Simulation summary

Q: What does DFT (PBEsol) give for Al4PN3 in P-43m, #215?
A: The average volume per atom is 12.6 Å3/atom.

Q: What does DFT (PBE) give for Ba3CdO4 in Pm-3m, #221?
A: The average volume per atom is 20.4 Å3/atom.

Q: What does PET-OMAD-S (machine-learned potential) give for Hf2Ga in I4/mcm?
A: The average volume per atom is 19.1 Å3/atom.
When Hf2Ga (I4/mcm) is measured, the volume is 19.74 Å³/atom (diffraction).

Task: estimate the PET-OMat-S (machine-learned potential) result for ScTiN2 in P4/mmm, #123.
Answer: average volume per atom 10.5 Å3/atom

Q: What does DFT (PBEsol) give for In2GaAlO6 in Cm, #8?
A: The average volume per atom is 12.1 Å3/atom.

Q: What does DFT (PBE) give for B1 lead monoselenide?
A: The average volume per atom is 30.0 Å3/atom.
In the lab, it shows a volume of 28.67 Å³/atom (298 K, diffraction).

Q: What does DFT (PBE) give for low quartz (silicon(IV) oxide)?
A: The average volume per atom is 13.4 Å3/atom.
Experiment gives it a volume of 13.03 Å³/atom (diffraction).

Task: estimate the DFT (PBE) result for TiAl2 in Cmmm.
Answer: average volume per atom 15.9 Å3/atom
As measured, it has a volume of 16.09 Å³/atom (diffraction).

Task: estimate the MACE-MPA-0 (machine-learned potential) result for CdMgO2 in R-3m.
Answer: average volume per atom 11.6 Å3/atom

Q: What does DFT (PBE) give for Hf2TaNbV8 in R3m?
A: The average volume per atom is 15.8 Å3/atom.

Q: What does AM05 give for Mg3ZnSSeTe2 in Pm, #6?
A: The average volume per atom is 28.2 Å3/atom.

Q: What does DFT-LDA give for Mg4SnSiO8 in F-43m, #216?
A: The average volume per atom is 10.2 Å3/atom.

Task: estimate the r2SCAN meta-GGA result for Mg3ZnSnSiO8 in R3m, #160.
Answer: average volume per atom 10.4 Å3/atom

Task: estimate the WC result for cubic aluminium nitride in F-43m, #216.
Answer: average volume per atom 10.6 Å3/atom
Measurements on AlN (P63mc) find a volume of 10.43 Å³/atom (diffraction).

Task: estimate the MS2 result for InGaAlAsSb2 in Cm, #8.
Answer: average volume per atom 28.5 Å3/atom

Q: What does MEAM (force field) give for rock-salt TiN in Fm-3m?
A: The average volume per atom is 9.5 Å3/atom.
As measured, it has a volume of 9.51 Å³/atom (diffraction).